Volume, by material and method

Ni2NbBO6 (Pnma): measured: 9.73 Å³/atom (diffraction) | calculated: r²SCAN 9.71 Å³/atom; HSE06 9.74 Å³/atom; r2SCAN+U 9.79 Å³/atom
Cu4SnS4 (P21/c): measured: 18.66 Å³/atom (170 K, diffraction) | calculated: r²SCAN 18.57 Å³/atom
Al2Si2O5(OH)4 (Cc): measured: 9.67 Å³/atom (12 K, diffraction); 9.63 Å³/atom (diffraction); 9.67 Å³/atom (diffraction) | calculated: r2SCAN+rVV10 9.49 Å³/atom; r2SCAN+D4 9.53 Å³/atom; the RPA on the volume (on r2SCAN's orbitals) 9.72 Å³/atom
C12H14Ru (P212121): measured: 8.68 Å³/atom (100 K, diffraction) | calculated: HSE06+D3(BJ) 8.507 Å³/atom; rVV10 8.403 Å³/atom; r2SCAN+D3(BJ) 8.391 Å³/atom; PET-OMAD-S+D3(BJ) (machine-learned potential) 7.878 Å³/atom